Q: What does revTPSS give for RbPSe6 (space group Pca21, No. 29)?
A: The calculated band gap is 2.02 eV.

Task: estimate the G0W0@r²SCAN result for wurtzite MgTe (space group P63mc) (on the r2SCAN+rVV10 structure).
Answer: calculated band gap 4.12 eV
In the lab, it shows a band gap of 3.49 eV (β, wurtzite, direct).

Task: estimate the rev-vdW-DF2 result for Zn3P2S8 (space group P-4n2, No. 118).
Answer: calculated band gap 2.24 eV
In the lab, it shows a band gap of 3.12 eV (optical).

Q: What does QSGW give for BSb (space group F-43m) (on the r2SCAN structure)?
A: The calculated band gap is 1.42 eV.

Task: estimate the CAM-B3LYP result for cubic perovskite CsCaCl3 (lattice parameters and atomic positions from r2SCAN+rVV10).
Answer: calculated band gap 9.79 eV

Task: estimate the r²SCAN0 result for YAH (YAlO3).
Answer: calculated band gap 6.61 eV

Task: estimate the B3LYP result for fergusonite SmNbO4 (remark: 4f levels left out).
Answer: calculated band gap 5.91 eV
In experiments on SmNbO4 (C2/c), the band gap is 4.95 eV (monoclinic fergusonite, powder, UV-vis diffuse reflectance).

Q: What does PBE0 give for rocksalt VO (space group Fm-3m, No. 225)?
A: The calculated band gap is 3.99 eV.

Task: estimate the r²SCANh result for tetragonal CsPb2Br5.
Answer: calculated band gap 4.01 eV
In the lab, CsPb2Br5 (I4/mcm) shows an optical gap of 3.26 eV (tetragonal, powder, UV-visible absorption spectroscopy).

Task: estimate the PBE0 result for Ga2SnGeS6 (space group Fdd2, No. 43).
Answer: calculated band gap 2.80 eV

Q: What does evGW0 give for rocksalt PbTe (space group Fm-3m, No. 225) (lattice parameters and atomic positions from r2SCAN+rVV10)?
A: The calculated band gap is 1.28 eV.
Measurements on it find a band gap of 0.31 eV (rock salt, 300 K).

Q: What does PBEsol-1/2 give for Y3Fe5O12 garnet (geometry optimized at the r²SCAN+U level)?
A: The calculated band gap is 1.81 eV.
Experiment gives it a band gap of 3.0 eV.

Q: What does HSE06 with spin-orbit coupling give for ilmenite NaBiO3 (r2SCAN-optimized structure)?
A: The calculated band gap is 2.67 eV.
When it is measured, the band gap is 2.6 eV.

Q: What does HLE17 give for P2Se5 (space group P21/c) (on the r2SCAN+rVV10 structure)?
A: The calculated band gap is 1.43 eV.

Task: estimate the CAM-B3LYP result for YSAG (Y3Sc2Al3O12) (r2SCAN-optimized structure).
Answer: calculated band gap 9.41 eV
In the lab, Y3Sc2Al3O12 (Ia-3d) shows a band gap of 6.0 eV (garnet, 298 K).

Q: What does an optimally tuned hybrid with spin-orbit coupling give for CdI2-type GeI2 (lattice parameters and atomic positions from r2SCAN+rVV10)?
A: The calculated band gap is 2.75 eV.
As measured, it has a band gap of 2.59 eV (optical measurement).

Task: estimate the MS2 result for Sr2CdGe2OS6 (space group P-421m).
Answer: calculated band gap 2.95 eV
Measurements on Sr2CdGe2OS6 (P-421m) find a band gap of 3.62 eV (tetragonal).

Q: What does optB86b-vdW give for orthorhombic Ag2SO4?
A: The calculated band gap is 1.14 eV.
In experiments on it, the band gap is 3.86 eV (orthorhombic, powder, 300 K, UV-vis-NIR diffuse reflectance).

Task: estimate the r²SCANh result for alpha-Mg3Bi2 (space group P-3m1, No. 164).
Answer: calculated band gap 0.57 eV
In the lab, Mg3Bi2 (amorphous) shows an optical gap of 0.26 eV (film, 85 K, as deposited, unannealed, optical absorption).

Task: estimate the HSEsol result for orthorhombic Cd2SnO4.
Answer: calculated band gap 2.10 eV

Q: What does r²SCAN+D4 give for wolframite-type NiWO4?
A: The calculated band gap is 2.16 eV.
Experiment gives it a band gap of 2.97 eV (wolframite).

Q: What does B3LYP give for paraelectric SbSI (space group Pnma, No. 62) (lattice parameters and atomic positions from r2SCAN+rVV10) (remark: it relaxed far from the starting structure)?
A: The calculated band gap is 2.66 eV.
In the lab, it shows an optical gap of 1.95 eV (paraelectric, 300 K, optical absorption edge).

Q: What does CAM-B3LYP give for Ce3Ga3Ge2O10S3 (space group P-62c, No. 190) (r2SCAN-optimized structure)?
A: The calculated band gap is 6.56 eV.

Task: estimate the HSE06 result for zinc-blende InSb (space group F-43m) (on the r2SCAN+rVV10 structure).
Answer: calculated band gap 0.37 eV
In experiments on it, the band gap is 0.18 eV (cubic, 300 K).

Q: What does mTASK give for La4FeSb2S10 (space group Pbcm, No. 57) (geometry optimized with HSE06)?
A: The calculated band gap is 1.17 eV.
In the lab, La4FeSb2S10 (phase not stated) shows an optical gap of 1.0 eV.

Task: estimate the optB86b-vdW result for KB3O5 (space group P21/c, No. 14).
Answer: calculated band gap 5.30 eV

Task: estimate the G0W0@r²SCAN result for Cs3Bi2I6Cl3 (space group P-3m1, No. 164) (lattice parameters and atomic positions from r2SCAN+rVV10).
Answer: calculated band gap 3.47 eV
In experiments on it, the optical gap is 2.07 eV.

Q: What does evGW0 give for Na2In2GeS6 (space group Cc) (on the r2SCAN+rVV10 structure)?
A: The calculated band gap is 4.31 eV.
In the lab, Na2In2GeS6 (Cc) shows a band gap of 3.17 eV (powder, 298 K, UV-vis diffuse reflectance).

Q: What does PBE0 give for cotunnite-type PbBr2?
A: The calculated band gap is 4.62 eV.
Experiment gives it a band gap of 4.1 eV (8 K, two-photon excitation spectroscopy).

Q: What does r²SCANh give for K2CuGa3Se6 (space group C2/c, No. 15) (lattice parameters and atomic positions from r2SCAN+rVV10)?
A: The calculated band gap is 2.34 eV.

Q: What does B3LYP give for PtSe2 (space group P-3m1, No. 164) (remark: it relaxed far from the starting structure)?
A: The calculated band gap is 2.24 eV.
Experimentally, PtSe2 (1T, P-3m1) has a band gap of 0.62 eV (film, bilayer, scanning tunneling spectroscopy).

Task: estimate the r²SCAN0 result for AgPd(IO3)3 (space group P-1) (on the r2SCAN structure).
Answer: calculated band gap 4.34 eV